First-principles data

B2 ScZn, (110) face, 4.7 Å film
functional: DFT-PBEsol
N(E) within ~0.2 eV of E_F: 1.606 states/eV per atom

SrMg2H6 (space group P4/mmm)
functional: mBJ
calculated widest DOS gap near the Fermi level E_F: 4.761 eV
calculated occupied-unoccupied gap: 4.761 eV

LaAuZn2Ge (space group I4mm)
functional: PBEsol+D3
remark: doubtful: it includes the strain energy of another functional's geometry
heat of formation: -0.60 eV per atom

MgRuCoSi (space group F-43m)
functional: DFT-PBEsol
N(E) within ~0.4 eV of E_F: 0.674 states/eV per atom

ScSH (space group P-6m2), Y dopant on a Sc site, 1 in 8
functional: DFT-HSE06
calculated widest DOS gap near the Fermi level E_F: 1.879 eV
calculated occupied-unoccupied gap: 1.879 eV

SrCa7N4H4 (space group R3m)
functional: DFT-PBEsol
volume per atom: 16.0 Å³/atom

SrHfP2 (space group R3m), (11-20) face, 7.6 Å film
functional: HISS
E_vac − E_CBM: 2.90 eV

CdHgO2 (space group R-3m)
functional: DFT-HSE06
heat of formation: -0.69 eV per atom

VWMoRu (space group F-43m), (110) face, 6.5 Å film
functional: MS1
N(E) within ~0.2 eV of E_F: 0.956 states/eV per atom

SrIrCoO6 (space group P312), (11-20) face, 7.6 Å film
functional: DFT-PBEsol
remark: doubtful
magnetic moment: 0.08 μB per atom

SnZnTe2 (space group P6_3mc), nanosheet, 1 layer
functional: HISS
remark: doubtful
E_vac − E_CBM: 4.77 eV

Co4NiAg3 (space group Cmmm)
functional: EAM (force field)
volume per atom: 13.6 Å³/atom

PtPdNi2 (space group R3m)
functional: SevenNet-0 (machine-learned potential)
heat of formation: 0.03 eV per atom

SiS2 (space group P2_1/c), Pb dopant on a Si site, 1 in 12
functional: HSE06+D3(BJ)
calculated widest DOS gap near the Fermi level E_F: 2.726 eV
calculated occupied-unoccupied gap: 2.726 eV

Ag2AuVS4 (space group I-42m), neutral antisite vanadium on the Au sublattice, 32-atom cell
functional: MS0
N(E) within ~0.4 eV of E_F: 0.239 states/eV per atom
spin polarization near the Fermi level: 48.00 %
total spin magnetic moment of the cell: 4.066 μ_B
maximum atom-resolved spin moment: 1.937 μ_B

ThCrS3 (space group Pnma), (001) surface, 5.8 Å film
functional: HISS
remark: not the ground state; doubtful
calculated electronic band gap: 1.97 eV

TiVO4 (space group Pmc2_1), neutral vanadium vacancy, 24-atom cell, from the pure elements
functional: DFT-PBEsol
formation enthalpy: 6.36 eV

monoclinic AlNbO4 (space group C2/m)
functional: DFT-r2SCAN
lattice parameter a: 12.13 angstrom
unit-cell parameter b: 3.764 angstrom
lattice parameter c: 6.481 angstrom
conventional unit-cell parameter β: 107.8 °
experimental value: a = 12.156, b = 3.735, c = 6.489 Å (X-ray powder diffraction, on the paper's own axes)

ordered W0.5Mo0.5O2 (space group P-6m2), neutral W vacancy, under +2% of biaxial strain in the (0001) plane, 24-atom cell, from the pure elements
functional: DFT-r2SCAN
remark: doubtful: it includes the strain energy of another functional's geometry
formation enthalpy: 5.19 eV

cubic double perovskite Ba2YNbO6, (110) face, 8.9 Å film
functional: AM05
ionization potential (IP): 5.00 eV

MgTi2O4 (space group Cmcm)
functional: DFT-r2SCAN
G_VRH: 100.1 GPa
aggregate Young's modulus Y (VRH): 258.9 GPa
Poisson's ratio (Voigt–Reuss–Hill average): 0.293
longitudinal acoustic velocity (polycrystalline average): 8.732 km s⁻¹
shear sound speed (polycrystalline): 4.728 km s⁻¹
Debye temperature Θ_D from the average sound velocity: 735.4 K

MgBe2Te3 (space group Cc), B substituting for Be (site 1 of 2), 1 in 12
functional: DD-RSH-CAM
remark: doubtful
total spin magnetic moment of the cell: 0.500 μ_B
maximum atom-resolved spin moment: 0.147 μ_B

Mg3Y4Ru2 (space group P2/m), (110) face, 10.2 Å film
functional: DFT-PBEsol
work function: 3.21 eV

CdFe2O4 (space group I4_1/amd), neutral Cd vacancy, 28-atom cell
functional: DFT-r2SCAN
calculated widest DOS gap near the Fermi level E_F: 0.709 eV
calculated occupied-unoccupied gap: 0.000 eV
experimental value: CdFe2O4 (Fd-3m): band gap = 2.3 eV (n-type electrode)